1. BaTeF8 in I-4: r²SCAN crystallographic density Dx 4.06 g/cm³, E_compound − E_competing phases 124 meV per atom, atomization energy per atom 3.79 eV/atom
2. Fe2W2O9 in I4/m: PBE magnetic moment per atom 0.00 μ_B/atom
3. SrGeRuO5 in C2/c: r²SCAN heat of formation -2.00 eV/atom
4. CaCuO2 in P4/mmm: HSE06 calculated bandgap 2.36 eV; vs measured: band gap = 1.5 eV
5. Na4P2Se6 in Cmce: r²SCAN mean atomic volume 26.4 Å^3/atom
6. VO(OH) in Pca21: r²SCAN+rVV10 modulus of elasticity in shear 95 GPa, elastic modulus 240 GPa
7. Cs3Zn4Sb5O18 in R32: r²SCAN+rVV10 magnetic moment per atom 0.00 μ_B/atom
8. Cs2ThO3 in C2/m: r²SCAN magnetic moment per atom 0.00 μ_B/atom
9. TlV5Se8 in Cm: r²SCAN, by a search for non-collinear orders net magnetic moment (non-collinear calculation) 10 μB per formula unit
10. Fe4HfN5 in P3m1: r²SCAN mean atomic volume 11.3 Å^3/atom
11. Na2Cu2IrO6 in C2/m: r²SCAN highest magnetic moment on any atom 0.85 Bohr magnetons, magnetic polarization J 0.00 T, E(lowest non-FM order) − E(FM) -26.7 meV per magnetic atom
12. CsTaN2 in I-42d: r²SCAN crystallographic density Dx 6.66 g/cm³, E_compound − E_competing phases -258 meV per atom, atomization energy per atom 5.68 eV/atom
13. LiCu3O4 in C2/m: r²SCAN+rVV10 magnetic moment per atom 0.00 μ_B/atom
14. Cu2Al2SeS3 in C2: r²SCAN+rVV10 heat of formation -0.91 eV/atom
15. CsRhSn4 in I4/mcm: r²SCAN crystallographic density Dx 6.09 g/cm³, atomization energy per atom 3.50 eV/atom, density of states at the Fermi energy 0.19 per eV per atom
16. Fe2Sn in Fd-3m: PBE mean atomic volume 14.8 Å^3/atom; vs measured: Fe2Sn (P63/mmc): volume = 13.45 Å³/atom (diffraction)
17. Ra2FeO4 in C2/m: r²SCAN crystallographic density Dx 7.36 g/cm³, E_compound − E_competing phases 41 meV per atom, atomization energy per atom 5.01 eV/atom
18. TlY2Cl7 in P1: HSE06 magnetic moment per atom 0.00 μ_B/atom
19. SnO in Pbca: PBE heat of formation -1.26 eV/atom; vs measured: SnO (romarchite, P4/nmm): formation enthalpy = -285.8 kJ/mol, or -1.481 eV/atom
20. AgAlGeSe4 in I-4: HSEsol magnetic moment per atom 0.00 μ_B/atom
21. Be7BAs3 in R3m: r²SCAN magnetic moment per atom 0.00 μ_B/atom
22. LiAlO2 in P63mc: r²SCAN0 calculated bandgap 10.05 eV
23. Ba2EuBiO6 in R-3: the Hubbard-I limit (on PBEsol, with multiplets scaled to measurement) ECT (VB → 4f) 3.4 eV, lanthanide valence in the Hubbard-I approximation 3
24. MnTiO(PO4) in C2/c: a study of an altermagnet's splitting in HSE06 (with r²SCAN's k-mesh correction) HSE06-calculated average altermagnetic (AM) splitting of opposite-spin bands 0.022 eV